Simulation summary

compound, space group, system, functional, remark, result, experimental value
Ba2LuCuO4, P4/mmm, (100) surface, r2SCAN meta-GGA, -, surface energy 0.80 J/m2, -
ScRh2Sn2, Pmmn, -, r2SCAN meta-GGA, -, volume 19.1 Å³/atom, -
O8TiZr3(001), "P-1, #2", -, r2SCAN meta-GGA, -, surface energy 1.17 J/m2, -
Cd8Ge7P16Sn, "I-4, #82", -, r2SCANh, -, formation energy -0.18 eV/atom, -
Ba3Ho2O6, I4/mmm, -, DD-RSH-CAM, 4f levels left out, theoretical excess of the least direct gap over the band gap by DD-RSH-CAM 0.00 eV, -
C27Si26Ti(110), "F-43m, #216", -, r2SCAN meta-GGA, -, surface energy 3.08 J/m2, -
Ba3Fe2O6, P21/c, -, HSE06 hybrid DFT, -, theoretical least direct gap 4.47 eV, -
InNb2(103), "I4/mmm, #139", -, r2SCAN meta-GGA, -, work function 4.35 eV, -
As3PbPd4(011), "Imm2, #44", -, r2SCAN meta-GGA, -, surface energy 0.71 J/m2, -
Sr3CaHf4O12, Pm, -, HSE06 hybrid DFT, -, theoretical least direct gap 5.91 eV; density 7.47 g/cm³; energy above competing phases 7 meV/atom, -
Y2Cu2Zn, Immm, -, r2SCAN meta-GGA, -, volume 19.5 Å³/atom, -
Ac7Pt5Tl, Cmcm, -, r2SCAN meta-GGA, -, magnetic moment 0.00 μB/atom, -
HLa2OPb, "P4/nmm, #129", -, r2SCAN+rVV10, -, formation energy -1.81 eV/atom, -
BiCl6Er, "Amm2, #38", -, HSE06 hybrid DFT, 4f levels left out, theoretical least direct gap 4.26 eV, -
ZnZr63, "Im-3m, #229", -, r2SCAN meta-GGA, -, theoretical band gap 0.00 eV, -
Pr2CuGe3, Fmmm, -, r2SCAN+rVV10, -, density 7.25 g/cm³; energy above competing phases -19 meV/atom; states at Fermi level 0.27 per eV per atom, -
C2NiSc, "P4/nmm, #129", -, r2SCAN meta-GGA, -, formation energy -0.37 eV/atom, -
cubic perovskite O3PbZr, -, -, r2SCAN meta-GGA, -, volume 14.4 Å³/atom, "O3PbZr (Pbam): volume = 14.27 Å³/atom (100 K, diffraction)"
Tm2Sn2O7, Fd-3m, -, r2SCAN meta-GGA, -, bulk modulus 194 GPa, -
hexagonal GaTe(0001), -, -, "HSE06, as a correction to r2SCAN+rVV10", -, ionisation energy by HSE06 4.59 eV; electron affinity by HSE06 at the most stable face 4.02 eV, GaTe (C2/m): ionisation energy = 4.95 eV
Lu2Hf2O7, C2/m, interstitial F, "r2SCAN, against HSE06's band edges", -, "defect's acceptor level, above the valence-band top 1.74 eV; defect's deepest level, from the nearer band edge 1.74 eV", -
RhRu2, "Cmcm, #63", -, r2SCAN meta-GGA, -, bulk modulus 320 GPa, -
Co2O7Rb6, "P21/c, #14", -, r2SCAN+U, -, theoretical least direct gap 1.96 eV, -
Ge7Mn4O4S24SnSr8, "Cm, #8", -, r2SCAN meta-GGA, -, formation energy -1.46 eV/atom, -
Ir2MnTa, "I4/mmm, #139", -, r2SCAN meta-GGA, -, magnetic moment 0.00 μB/atom, -
SeTe3Zn4, "Pmm2, #25", -, r2SCAN+rVV10, -, bulk modulus 55 GPa, -
Zr2V3Si4, P21/c, (10-2) surface, r2SCAN meta-GGA, -, surface energy 2.50 J/m2, -
RhInSb, Cmce, -, r2SCAN+rVV10, -, bulk modulus 120 GPa, -
Nb2S3(10-1), "P21/m, #11", -, the study of adsorption in HSE06 (starting from r2SCAN's structures), -, adsorption energy of H by HSE06 0.58 eV, -
Sr4CaO5, R-3m, -, r2SCAN+rVV10, -, shear modulus 64 GPa; Young's modulus 158 GPa, -
La2Sn2O7, P21/c, -, r2SCAN+rVV10, -, formation energy -2.68 eV/atom, "La2Sn2O7 (Fd-3m): formation enthalpy = -3091 kJ/mol, or -2.912 eV/atom (drop solution calorimetry with the oxides' enthalpies)"
Si2Te, "Cmcm, #63", -, vdW-DF-cx, -, volume 25.3 Å³/atom, -